compound & space group & case & experiment & functional & remark & result \\
\hline
MnP-type RuP & - & - & - & PET-MAD-S 1.6 (machine-learned potential) & - & formation energy -0.63 eV/atom \\
TiVO$_4$ & #65 & - & - & DFT (r2SCAN) & - & electronic DOS in a window of about ±0.2 eV centered on the Fermi energy 0.438 states/eV per atom; spin polarization near E$_F$ 100 %; maximum site-projected spin moment 1.039 Bohr magnetons \\
LaCuSi & #194 & point defect Sn$_\text{Si}$, 1 in 8 & - & DFT (PBEsol) & - & substitution energy E$_{sub}$ 0.24 eV \\
alpha-cristobalite SiO$_2$(100) & - & 5.1 Å film & SiO2 (amorphous): ionisation energy 9.4 eV & DFT (PBE) & - & ionization energy 8.53 eV \\
BeZnO2 & I-42d & (110) surface, 4.6 Å film & - & HSE06@PBE & - & calculated VBM–CBM gap 4.41 eV \\
Li$_2$Sr$_2$CTe(100) & #31 & 6.2 Å film & - & MACE-MPA-0 (machine-learned potential) & - & surface energy per unit area 0.15 J/m² \\
GeSi4C & P3m1 & neutral Si-on-C antisite, 24-atom cell & - & GFN1-xTB (tight binding) & - & electronic DOS in a window of about ±0.4 eV centered on the Fermi energy 0.151 states/eV per atom \\
Pd$_3$PtTe$_4$ & #164 & - & - & DFT (PBEsol) & - & frequency of the lowest Γ-point optical mode (negative values denote imaginary frequencies) 42.76 1/cm \\
Pt2Mo-type VNi2 & Immm & (100) surface, 3.7 Å film & - & DFT (PBE) & doubtful: it includes the strain energy of another functional's geometry & surface energy per unit area 2.82 J/m² \\
Ga$_3$NAs$_2$ & #156 & point defect Si$_\text{As}$ (site 1 of 2), 1 in 8 & - & DFT-LDA & - & substitution energy E$_{sub}$ 1.04 eV \\
α-LiGaO2 & R-3m & (11-20) surface, 4.4 Å film & - & DFT (PBEsol) & - & ionization energy 5.51 eV \\
TiPtSi$_2$ & #31 & - & - & MACE-MPA-0 (machine-learned potential) & - & Voigt–Reuss–Hill shear modulus 24.43 GPa; E$_{VRH}$ 69.44 GPa \\
LaYNb$_2$O$_8$ & #5 & point defect Nb$_\text{i}$ (q = 0), 24-atom cell & - & HSE06@PBE & - & calculated widest band gap in the vicinity of the Fermi level 3.266 eV; calculated gap between the highest occupied and lowest unoccupied levels 1.082 eV; M$_{tot}$ per cell 1 Bohr magnetons; maximum site-projected spin moment 0.323 Bohr magnetons \\
1T-TaS$_2$ & #164 & - & - & DFT-LDA & - & electronic DOS in a window of about ±0.2 eV centered on the Fermi energy 0.470 states/eV per atom; ⟨v$_F$⟩ 5.554 10⁵ m/s \\
InGaN2 & R-3m & (010) surface, 7.9 Å film & - & DFT (PBE) & - & workfunction 4.51 eV \\
Bi$_3$SbSe$_2$Te$_4$(010) & #8 & 8.6 Å film & - & DFT (PBEsol) & - & ionization energy 4.74 eV \\
NiIrGe(001) & #129 & 12.2 Å film & - & DFT (PBEsol) & - & workfunction 4.96 eV \\
Al$_2$CS(11$\bar{2}$0) & #156 & 8.6 Å film & - & r2SCAN+D3(BJ) & - & conduction band minimum below the vacuum level 3.18 eV \\
WMoSSe$_3$ & #156 & point defect Mo$_\text{W}$ (q = 0), 24-atom cell & - & GFN1-xTB (tight binding) & doubtful: it relaxed to a cell whose proportions differ from the given one's by over 8% & calculated widest band gap in the vicinity of the Fermi level 0.924 eV; calculated gap between the highest occupied and lowest unoccupied levels 0.924 eV \\
Ga$_2$AlN$_3$ & #186 & point defect V$_\text{N}$ (q = 0) (next to 3 Al and 1 Ga), 36-atom cell & Ga2AlN3 (alloy, P63mc): band gap 4.09 eV (film, photoluminescence peak) & DFT (PBE) & doubtful: the moment doesn't fit the electron count, so bands are partly filled on this k-mesh & calculated widest band gap in the vicinity of the Fermi level 2.246 eV; calculated gap between the highest occupied and lowest unoccupied levels 0.000 eV \\
V$_3$B$_4$(100) & #71 & 4.4 Å film & - & DFT-LDA & - & electronic DOS in a window of about ±0.2 eV centered on the Fermi energy 0.578 states/eV per atom \\
Hf$_2$Si$_3$C$_5$ & #156 & - & - & HSE06@PBE & - & calculated widest band gap in the vicinity of the Fermi level 2.042 eV; calculated gap between the highest occupied and lowest unoccupied levels 2.042 eV \\
ScGeBiTe$_4$ & #160 & - & - & DFT-LDA & - & atomic volume 29.3 A^3/atom \\
VOCl & #59 & freestanding sheet, 2 layers & - & r2SCAN+D3(BJ) & - & ionization energy 5.73 eV \\